Calculated properties

Task: estimate the r²SCAN+U+rVV10 result for monoclinic rubidium magnesium manganese bromide RbMgMnBr5 (space group C2/c).
Answer: electron mass (along c) 0.46 m_e, electron mass (normal to the bc plane) 0.63 m_e and electron mass (along b) 0.73 m_e

Task: estimate the r²SCAN+rVV10 result for Y3SbTe2 (space group Immm).
Answer: band centre from the Fermi level (filled shells, Te 5s) -12.88 eV, electrons per atom (filled shells, Te 5p) 4.5 and band centre from the Fermi level (filled shells, Te 5p) -4.58 eV

Task: estimate the r²SCAN result for monoclinic LaVOTe2 (space group C2/m).
Answer: volume 23.1 Å³/atom

Q: What does r²SCAN give for M-type LuTaO4?
A: The bulk over shear modulus is 2.19, the longitudinal sound speed is 5.34 km/s, the transverse sound speed is 2.84 km/s, the mean sound speed is 3.18 km/s, the Debye temperature is 415 K and the minimum lattice thermal conductivity is 1.2 W/(m K).

Q: What does r²SCAN give for orthorhombic Mg-Pd-Ag compound MgPdAg14 (space group Amm2)?
A: The formation energy is -0.06 eV/atom.

Q: What does r²SCAN+rVV10 give for MgZnTe2 (space group P-4m2)?
A: The elastic constant (C11) is 73.5 GPa, the elastic constant (C12) is 21.9 GPa, the elastic constant (C13) is 37.1 GPa, the elastic constant (C33) is 62.3 GPa, the elastic constant (C44) is 22.7 GPa and the elastic constant (C66) is 10.3 GPa.

Task: estimate the r²SCAN result for orthorhombic cesium gold fluoride Cs3Au2F (space group Cmcm).
Answer: nearest neighbours (Cs–F) 2.79 Å and nearest neighbours (Cs–Au) 3.70 Å

Q: What does r²SCAN+SOC give for CoNi12Ga3 (space group P4/mmm)?
A: The orbital moments (spins along c, Co) is 0.072 μB and the orbital moments (spins along a, Co) is 0.075 μB.

Q: What does r²SCAN give for monoclinic Sr-Pt-Zn compound Sr3PtZn3 (space group C2/m)?
A: The mean Bader charge (Sr) is 1.27 e, the mean Bader charge (Pt) is -1.61 e and the mean Bader charge (Zn) is -0.74 e.

Q: What does r²SCAN+rVV10 give for tetragonal cesium magnesium phosphide CsMgP (space group P4/nmm)?
A: The quadrupole coupling size (Mg) is 3.94 MHz, the highest NQR line (Mg) is 1.18 MHz, the field gradient Vzz (P) is 0.22 ×10²¹ V/m² and the field gradient's asymmetry (P) is 0.00.

Task: estimate the r²SCAN+U shifted to the HSE06 gap result for Ra3CoTa2O9 (space group P-3m1).
Answer: onset of direct absorption at 1 per μm 4.48 eV, calculated onset above band gap 0.46 eV, onset of direct absorption at 10 per μm 5.30 eV, direct absorption at 589 nm 0.00 per μm and efficiency of an ideal solar cell 0.5 μm thick by direct absorption 0.0 %

Q: What does r²SCAN+SOC give for tetragonal Sr3Ti2O5F4 (space group I4/mmm)?
A: The valence spin splitting is 0.00 meV, the valence spin splitting coefficient α is 0.00 eV Å, the conduction spin splitting is 0.00 meV and the conduction spin splitting coefficient α is 0.00 eV Å.

Q: What does r²SCAN shifted to the HSE06 gap give for monoclinic Li3Sc2(PO4)3?
A: The refractive index at long wavelengths is 1.62, the electronic permittivity is 2.64, the refractive index at 589 nm is 1.64, the birefringence at long wavelengths is 0.013, the birefringence at 589 nm is 0.014 and the Abbe number is 61.

Task: estimate the r²SCAN result for trigonal sodium zinc gallium fluoride NaZnGaF6 (space group P-31c).
Answer: distance to the next valence band 0.00 eV

Q: What does r²SCAN+U give for trigonal sodium nickel scandium fluoride NaNiScF6 (space group P-31c)?
A: The formation energy is -3.32 eV/atom.

Task: estimate the r²SCAN+rVV10 result for La3BiN (space group Pm-3m).
Answer: nearest neighbours (La–N) 2.55 Å and nearest neighbours (La–Bi) 3.60 Å

Task: estimate the HSE result for rhombohedral calcium ruthenium oxide CaRuO3 (space group R-3).
Answer: calculated least direct gap 2.18 eV

Q: What does r²SCAN give for tetragonal Sc3GeN (space group P4/mbm)?
A: The electrons per atom (filled shells, N 2p) is 4.2 and the band centre from the Fermi level (filled shells, N 2p) is -4.63 eV.

Q: What does r²SCAN+U+rVV10 give for monoclinic cesium magnesium vanadium chloride CsMgVCl6 (space group C2)?
A: The other spins edge below the valence band top is 1.01 eV and the other spins edge above the conduction band bottom is 1.21 eV.

Q: What does r²SCAN give for tetragonal Pd-Pt-Sn compound Pd9PtSn2 (space group P4/mmm)?
A: The formation energy is -0.33 eV/atom.

Task: estimate the r²SCAN+rVV10 shifted to the HSE06 gap result for PN4H8Cl (space group Pbcn).
Answer: refractive index at long wavelengths 1.61, electronic permittivity 2.59, refractive index at 589 nm 1.62, birefringence at long wavelengths 0.076, birefringence at 589 nm 0.078 and Abbe number 58

Q: What does r²SCAN give for Sc6CoZn3 (space group P21/m)?
A: The nearest neighbours (Sc–Co) is 2.61 Å and the nearest neighbours (Sc–Zn) is 2.74 Å.

Q: What does HSE give for monoclinic TlNbO(P2O7) (space group P2_1/c)?
A: The calculated band gap is 4.14 eV.

Q: What does r²SCAN+rVV10 give for monoclinic cesium lithium lead bromide CsLiPbBr4 (space group P2_1/m)?
A: The nearest neighbours (Li–Br) is 2.42 Å, the nearest neighbours (Pb–Br) is 2.97 Å and the nearest neighbours (Cs–Br) is 3.43 Å.

Task: estimate the r²SCAN result for hexagonal Mg-Pd-Ga-Al compound Mg4Pd2GaAl (space group P-6m2).
Answer: bulk modulus 80 GPa

Task: estimate the r²SCAN result for tetragonal MoGeSi (space group P4/nmm).
Answer: interband ε2 (3 eV) 28 and interband ε2 (5 eV) 18

Q: What does r²SCAN give for AuCu3-type UTl3?
A: The largest spin moment within a sphere is 2.75 μB.
When UTl3 (Pm-3m) is measured, the ordered moment is 1.6 μB (for U).

Q: What does HSE give for triclinic strontium calcium cobalt oxide SrCaCoO4 (space group P-1)?
A: The calculated least direct gap is 3.17 eV.

Q: What does r²SCAN give for rhombohedral titanium gallium carbide Ti2GaC (space group R-3m)?
A: The permittivity at 633 nm (ε1) is 4.7 and the permittivity at 633 nm (ε2) is 24.

Q: What does r²SCAN give for tetragonal Y-Mg-Ir compound Y3MgIr2 (space group P4/mmm)?
A: The bulk modulus is 75 GPa.

Q: What does r²SCAN+rVV10 give for orthorhombic barium manganese selenide Ba2MnSe3 (space group Pnma)?
A: The mean electron effective mass is 0.62 m_e.

Task: estimate the r²SCAN result for orthorhombic nickel platinum arsenide Ni5Pt6As (space group Immm).
Answer: sizes of spin moments (with spin-orbit coupling, Pt) 0.26 μB and net spin moment (with spin-orbit coupling) 5.73 μB per formula unit